DFT results

crystal & symmetry & case & experimental value & theory & remark & result \\
\hline
Al$_3$B$_5$As$_8$ & Cm & +2% biaxial strain in the (010) plane & - & PET-MAD-S 1.6 (machine-learned potential) & - & energy relative to the unstrained cell 8.852 meV/atom; mean in-plane stress, positive in tension 3.863 GPa \\
Hf$_3$Mo$_3$Sn$_2$ & R32 & +2.4% biaxial strain in the (11-20) plane & - & SevenNet-l3i5 (machine-learned potential) & - & energy relative to the unstrained cell 12.21 meV/atom; mean in-plane stress, positive in tension 4.227 GPa \\
tungsten(IV) telluride & - & atomically thin sheet, -0.75% biaxial strain in its plane & - & LDA & - & electron affinity 3.65 eV \\
rutile tin(IV) oxide & P4$_2$/mnm & -2% biaxial strain in the (110) plane & unstrained SnO2 (P42/mnm): volume = 11.92 Å³/atom (diffraction) & r2SCAN+SOC & - & volume 11.7 Å³ per atom \\
ordered In$_{0.5}$Ga$_{0.5}$Se & P$\bar{6}$m2 & - & - & PBE+D3(BJ) & - & lattice constant a 3.900 Å; lattice constant c 16.23 Å; density 5.319 g/cm³; mean distance to the nearest neighbour 2.557 Å \\
K3TaNb2O9 & Amm2 & +1.5% biaxial strain in the (100) plane & - & r²SCAN & - & energy relative to the unstrained cell 3.432 meV/atom; mean in-plane stress, positive in tension 2.914 GPa \\
Ta$_2$WPtSi$_4$ & Pm & - & - & PET-OMat-S (machine-learned potential) & without LO-TO splitting & top optical phonon 436 cm⁻¹ \\
CuMgSe2 & P-6m2 & on the lattice of CuMgS2 & - & PBE+D3(BJ) & - & density of states within about 0.4 eV of the Fermi level 0.369 states/eV per atom \\